Simulation summary

compound & symmetry & case & experimental value & functional & cell volume per atom [A^3/atom] \\
\hline
alpha-Co & - & under biaxial strain of +0.8% in the (0001) plane & unstrained Co (P63/mmc): volume 11.08 Å³/atom (diffraction) & DFT (r2SCAN) & 10.8 \\
Ga$_2$NP & P3m1, No. 156 & under biaxial strain of -0.5% in the (0001) plane & - & DFT (LDA) & 15.2 \\
Sc-Co-Al compound ScCo$_4$Al$_8$ & I4/mmm, No. 139 & - & - & DFT (PBEsol) & 13.5 \\
TlRbYb$_2$S$_2$Se$_2$ & R3m, No. 160 & under biaxial strain of -1.2% in the (0001) plane & - & PET-OMat-S (machine-learned potential) & 27.3 \\